Ta2Sn2S6TeSe (P3m1) | DFT-LDA | near-Fermi-level density of states (DOS, window half-width ≈ 0.4 eV): 0.363 states/eV per atom
P3Sb (Pm) | GGA-PBEsol | near-Fermi-level density of states (DOS, window half-width ≈ 0.2 eV): 0.210 states/eV per atom
AsGa₆Sb₅ (Cm), biaxial ε_∥ = -0.5%, (001) plane | r²SCAN | cell parameter a: 18.52 Å | cell parameter along the b axis: 4.270 Å | c-axis length: 8.601 Å | density: 5.529 g cm⁻³ | avg. NN distance r_NN: 2.584 Å | minimum first-shell coordination distance d_min of Ga: 2.484 Å
Li₃O₈Os₃Pd (R-3m) | PET-OMat-S (machine-learned potential) (remark: without LO-TO splitting) | highest Γ-point phonon frequency: 505 cm^-1
Hf2Zr2C3N (R-3m) | GGA-PBEsol | atomic volume: 12.3 Å^3/atom
Nb4AsP3 (C2) | r²SCAN (remark: doubtful) | near-Fermi-level density of states (DOS, window half-width ≈ 0.2 eV): 0.102 states/eV per atom
Al₂F₂GeO₄ (Pnma) | r²SCAN | atomic volume: 10.1 Å^3/atom; vs experiment: volume = 10.11 Å³/atom (302 K, diffraction)
Ge2N2O (Cmc21), -1.2% biaxial strain in the (100) plane | DFT-LDA | calculated bandgap energy: 2.73 eV